Simulation summary

BiCoCuIn (0 1 0) in Pmc21, 5.5 Å film | PBEsol+SOC | calculated band gap: 0.00 eV
AlAu2BaGa in I-4m2 | DFT-r2SCAN | calculated band gap: 0.00 eV
NiSn3 (10-10) in P63/m, 12.2 Å film | DFT-HSE06 | calculated band gap: 0.00 eV
CsKCd2P2 in C2/m | DFT-HSE06 | calculated band gap: 0.98 eV
scandium orthoniobate (ScNbO4) in C2/c | HSEsol | calculated band gap: 4.92 eV; vs measured: ScNbO4 (monoclinic wolframite-type, P2/c): band gap 4.8 eV (powder, UV-vis diffuse reflectance)
Ba3LaS4 (1 1 0) in P2/c, 11.1 Å film | r²SCAN+SOC | calculated band gap: 0.00 eV
CrN3Sr2 in P-1 | PBEsol+DMFT | calculated band gap: 0.61 eV
CdCs2GeTe4 (1 0 0) in I-42m, 4.5 Å film | DFT-r2SCAN | calculated band gap: 1.69 eV
sodium monophosphide (NaP), (001) film, about 10 Å thick, with K for the outermost Na | HSEsol | calculated band gap: 1.15 eV
BaCuScSe3 in P21/m | DFT-HSE06 | calculated band gap: 1.31 eV
As2O8SiSr, (100) film, about 12 Å thick (on the ordered crystal's own axes), with Se for the outermost O | HISS | calculated band gap: 0.18 eV
InZnZr2, (100) film, about 11 Å thick ({110} on the underlying tetragonal axes), with Cd for the outermost In | DFT-HSE06 | calculated band gap: 0.00 eV
In4N2PSb in Cm | DFT-HSE06 | calculated band gap: 0.00 eV
BrClCo2Te2 in Pmm2, sheet, 2 layers | HISS | calculated band gap: 0.00 eV
SSc2Si, (11-20) film, about 7 Å thick ({110} on the underlying cubic axes), with Ga for the outermost Sc | DFT-HSE06 | calculated band gap: 0.00 eV
AlGaTi (0 0 1) in I41/amd, 6.0 Å film | DFT (LDA) | calculated band gap: 0.00 eV